With SevenNet-l3i5 (machine-learned potential), we obtain for MgIn2GeO6 (R3) (remark: without LO-TO splitting) a highest zone-center phonon of 625 cm⁻¹.

Calculations on Mg4SeTe3 (P3m1, trigonal) (under biaxial strain of +0.75% in the (0001) plane) with DFT-PBE (remark: without LO-TO splitting) yield a highest zone-center phonon of 290 cm⁻¹.

Calculations on SnGeS4 (P-3m1, trigonal) with DFT (LDA) (remark: without LO-TO splitting) yield a highest zone-center phonon of 381 cm⁻¹.

With DFT-PBE, we obtain for CaSnZr2S6 (P4/mmm, tetragonal) (remark: without LO-TO splitting) a highest zone-center phonon of 427 cm⁻¹.

Calculations on Ba3HfTi2O9 (Cmm2, orthorhombic) with SevenNet-0+D3(BJ) (machine-learned potential) (remark: without LO-TO splitting) yield a highest zone-center phonon of 743 cm⁻¹.

Calculations on InGaS2 (P-3m1, trigonal) with PET-OMAD-S+D3(BJ) (machine-learned potential) (remark: without LO-TO splitting) yield a highest zone-center phonon of 332 cm⁻¹.

With DFT-PBEsol, we obtain for Sc2GaN3 (I4/mmm, tetragonal) (remark: without LO-TO splitting) a highest zone-center phonon of 647 cm⁻¹.

Calculations on defect chalcopyrite ZnGa2Se4 (under biaxial strain of +1% in the (001) plane) with DFT-PBE (remark: without LO-TO splitting) yield a highest zone-center phonon of 237 cm⁻¹. Measurements on unstrained ZnGa2Se4 (I-4) find a highest zone-centre phonon of 259 cm⁻¹ (room-temperature Raman).

With PET-OMat-S (machine-learned potential), we obtain for MnFeC2O6 (R-3, rhombohedral) (remark: without LO-TO splitting) a highest zone-center phonon of 1372 cm⁻¹.

Calculations on hexagonal MoP (under biaxial strain of +1.2% in the (0001) plane) with SevenNet-l3i5 (machine-learned potential) (remark: without LO-TO splitting) yield a highest zone-center phonon of 367 cm⁻¹. Experiment gives unstrained MoP (P-6m2) a highest zone-centre phonon of 409 cm⁻¹ (single crystal, Raman at room temperature).

With PET-OMat-S (machine-learned potential), we obtain for NaLuS2 (R-3m, rhombohedral) (sheared by +2.4% between the [1-100] and [11-20] axes) (remark: without LO-TO splitting) a highest zone-center phonon of 278 cm⁻¹.

Calculations on SbTaO4 (Cmmm, orthorhombic) with MACE-MPA-0 (machine-learned potential) (remark: without LO-TO splitting) yield a highest zone-center phonon of 673 cm⁻¹.